Simulation summary

1. rhombohedral C3Hf2NTi2 in R-3m, +2% (0001) biaxial strain: RPBE mean atomic volume 11.8 A^3/atom
2. cubic dicopper trioxide in Pn-3m: PET-OMat-S (machine-learned potential) mean atomic volume 10.3 A^3/atom
3. trigonal Ge2Si3Sn in P3m1, ε_[1-100] = -1%, uniaxial: GFN1-xTB (tight binding) mean atomic volume 24.0 A^3/atom
4. tetragonal AlN4Sc2Y in I4/mmm, ε_[001] = -2.4%, uniaxial: PET-MAD-S 1.6 (machine-learned potential) mean atomic volume 11.5 A^3/atom
5. hexagonal AsClTa in P-6m2: LDA mean atomic volume 18.9 A^3/atom
6. ruthenium metal, +1.5% (0001) biaxial strain: EAM (force field) mean atomic volume 14.1 A^3/atom [observed: unstrained Ru (P63/mmc): volume 13.57 Å³/atom (diffraction)]
7. orthorhombic AsInPSb in Pmm2: PET-OMat-S (machine-learned potential) mean atomic volume 24.7 A^3/atom
8. rhombohedral AgInLi4Si2 in R-3m: PBEsol mean atomic volume 14.9 A^3/atom
9. rhombohedral AgF4Li3 in R-3m: SevenNet-l3i5+D3(BJ) (machine-learned potential) mean atomic volume 9.6 A^3/atom
10. hexagonal SiTa2V3 in P6_3/mmc, +4.5% (0001) biaxial strain: r²SCAN mean atomic volume 15.3 A^3/atom
11. β-divanadium hydride in C2/m, -1.5% (001) biaxial strain: PET-MAD-S 1.6 (machine-learned potential) mean atomic volume 9.4 A^3/atom
12. orthorhombic Mn3O8PbS in Fdd2: PBE+U mean atomic volume 13.4 A^3/atom
13. TiGaO3 in R3c: MACE-MPA-0 (machine-learned potential) mean atomic volume 10.6 A^3/atom
14. trigonal MgS2Se2Zn3 in P3m1, ε_[0001] = -0.75%, uniaxial: MACE-MPA-0 (machine-learned potential) mean atomic volume 22.7 A^3/atom
15. cubic nickel arsenide in F-43m: SevenNet-l3i5 (machine-learned potential) mean atomic volume 18.7 A^3/atom [observed: NiAs (P63/mmc): volume 14.07 Å³/atom (diffraction)]
16. orthorhombic As2Ca2OSr2 in Cmm2, -1% (100) biaxial strain: PBEsol mean atomic volume 24.2 A^3/atom
17. Li4Nb3Mn3Te2O16 in Cm: PBE (remark: not the ground state) mean atomic volume 12.6 A^3/atom
18. monoclinic BiGe2SbTe5 in Cm, -2.25% (001) biaxial strain: r²SCAN mean atomic volume 31.7 A^3/atom
19. orthorhombic AlLiO6Ti2 in Pmm2, 3 GPa: PBE mean atomic volume 12.0 A^3/atom
20. AlB5P6 in Amm2: PBE+D3(BJ) mean atomic volume 16.5 A^3/atom
21. monoclinic Co2NiRuSi8 in P2/m: PBEsol mean atomic volume 13.2 A^3/atom
22. orthorhombic AlB2Sb3 in Cmc2_1, 16 GPa: r²SCAN mean atomic volume 18.5 A^3/atom
23. LiAlTaP3 in Ama2: PBEsol mean atomic volume 19.3 A^3/atom
24. trigonal As2GaIn2P in P3m1: SevenNet-l3i5 (machine-learned potential) mean atomic volume 26.6 A^3/atom